DFT results

- tetragonal HgMnPb2O4 (P4/mmm, No. 123): vdW-DF-C09 (remark: doubtful: it includes the strain energy of another functional's geometry) ΔH_f -1.23 eV per atom
- 10H-ZnS (P63mc), started as P63mc (form 1): r²SCAN volume 19.5 Å^3/atom [measured: volume 19.76 Å³/atom (10-layer polytype, diffraction)]
- FeIr3Ni3Ge (P4mm): MACE-MPA-0 (machine-learned potential) (remark: not the ground state) lowest optical-branch frequency at the BZ center (negative for an imaginary mode) 94.24 cm^-1
- TiTaO4 (Cmmm), at 10 GPa: GGA-PBEsol lattice parameter a 6.544 Å, length of lattice vector b 6.661 Å, cell length c 2.942 Å, crystallographic density D_x 7.583 g/cc, average nearest-neighbor distance 1.964 Å, minimum first-shell distance around O 1.962 Å